Q: What does r2SCAN give for CoIrLa₈Ni₂ in P2/m?
A: The La 5d PDOS per atom integrated over occupied states is 2.2, the centroid of the occupied La 5d PDOS (EF = 0) is -1.68 eV, the La 4f PDOS per atom integrated over occupied states is 0.2, the centroid of the occupied La 4f PDOS (EF = 0) is -1.76 eV, the Co 3d PDOS per atom integrated over occupied states is 7.9 and the centroid of the occupied Co 3d PDOS (EF = 0) is -1.77 eV.

Q: What does r²SCAN+U give for Ba2FeWO6 in R-3m?
A: The max. atomic-sphere spin moment ms is 3.46 μB.
Measurements on Ba2FeWO6 (I4/m) find an ordered moment of 3.49 μB (for Fe, 10 K, neutron powder diffraction).

Task: estimate the r²SCAN+rVV10 result for Cl₂CsF₂Sc in P4/mmm.
Answer: in-plane (ab) hole effective mass 2.6 mₑ and m*h,∥c 3.3 mₑ

Q: What does r²SCAN shifted to the HSE06 gap give for AlNbO₄ in P2/c?
A: The b-axis refractive index at 589 nm is 2.11, the principal refractive index at 589 nm (axis close to the bc-plane normal) is 2.19 and the n (λ = 589 nm, E at 8° to c) is 2.26.

Task: estimate the r²SCAN+rVV10 result for K₂LaPaTe₄ in P2/m.
Answer: plasma frequency 0.67 eV, root-mean-square Fermi velocity 1.54 ×10⁵ m/s, ρλ 183 ×10⁻¹⁶ Ω m², lowest free-carrier plasma energy 0.34 eV, ωp,max 0.87 eV and resistivity scaling figure of merit ρλ for the best axis 109 ×10⁻¹⁶ Ω m²

Task: estimate the r2SCAN result for BiCMgSc₂ in P4/mmm.
Answer: rigidity modulus 69.7 GPa, E 167 GPa, Poisson's ratio ν 0.20, density ρ 5.99 g/cm3, bulk modulus (K) 92.6 GPa and elastic anisotropy (universal index) 0.03

Q: What does r2SCAN give for Bi₂In₄S₉ in P3̄c1?
A: The electron DOS mass mde is 1.0 mₑ, the effective DOS Nc (T = 300 K) is 2.5e+19 cm⁻³, the E_CB2 − E_CB1 is 0.00 eV, the effective mass (holes) is 1.5 mₑ, the valence-band density-of-states effective mass is 4.8 mₑ and the effective DOS Nv (T = 300 K) is 2.6e+20 cm⁻³.

Q: What does r2SCAN give for Cu₆PtZn₂ in C2/m?
A: The C44 is 80.3 GPa, the C55 is 47.0 GPa, the C66 is 74.0 GPa, the C15 is 28.6 GPa, the C25 is 5.4 GPa and the C35 is -37.6 GPa.

Q: What does r2SCAN give for LaAg3Ga2 in Cmmm?
A: The La 5d PDOS per atom integrated over occupied states is 2.2, the centroid of the occupied La 5d PDOS (EF = 0) is -2.25 eV, the La 4f PDOS per atom integrated over occupied states is 0.1, the centroid of the occupied La 4f PDOS (EF = 0) is -2.01 eV, the Ag 4d PDOS per atom integrated over occupied states is 9.7 and the centroid of the occupied Ag 4d PDOS (EF = 0) is -5.31 eV.

Q: What does r2SCAN give for BaO₄PtSr in I4mm?
A: The average volume per atom is 14.8 Å^3/atom.

Task: estimate the r2SCAN result for Ga₂SnY₂ in P4/mbm.
Answer: average Bader volume per Y atom 17.2 Å^3, average Bader volume per Ga atom 24.4 Å^3 and average Bader volume per Sn atom 31.1 Å^3

Task: estimate the r2SCAN result for NPdZr₂ in Cmcm.
Answer: bare intraband plasma frequency ħω_p 3.99 eV, lowest principal unscreened plasma frequency 3.56 eV, lowest bulk plasmon energy 13.83 eV, plasmonic FOM (−Re ε/Im ε) at 633 nm 0.02, solar absorptivity of the opaque material 45 % and VLT (10 nm film) 25 %

Task: estimate the r2SCAN result for Mg14ZnCoO16 in Pmmm.
Answer: mean-field ordering temperature 185 K, asymptotic Curie temperature -173 K, magnon bandwidth 33 meV, largest spin-wave velocity 21 km/s and lowest spin-wave speed c_min 0.45 km/s

Q: What does r2SCAN give for CaRh2PdGa4 in R-3m?
A: The Ca-site Vzz is 0.48 ×10²¹ V/m², the ηQ(Ca) is 0.00, the Ca quadrupolar coupling magnitude is 0.473 MHz, the frequency of the uppermost Ca NQR line is 0.101 MHz, the Rh-site Vzz is -0.63 ×10²¹ V/m² and the ηQ(Rh) is 0.00.

Task: estimate the r²SCAN+rVV10 shifted to the HSE06 gap result for PoRb₂ in Fm3̄m.
Answer: long-wavelength refractive index 1.96, high-frequency dielectric constant ε∞ 3.84, optical constant n at 589 nm 2.17, absorption threshold for vertical transitions at α = 1 μm⁻¹ 2.38 eV, calculated absorption onset relative to the band gap 0.19 eV and absorption threshold for vertical transitions at α = 10 μm⁻¹ 3.07 eV

Q: What does r²SCAN+rVV10 give for C₁₈H₂₄N₁₀O₁₂Zn in P1̄?
A: The shortest O–H distance is 0.99 Å, the shortest N–H distance is 1.02 Å, the shortest C–H distance is 1.08 Å, the shortest C–O distance is 1.25 Å, the distance between nearest nitrogen atoms is 1.31 Å and the shortest C–N distance is 1.32 Å.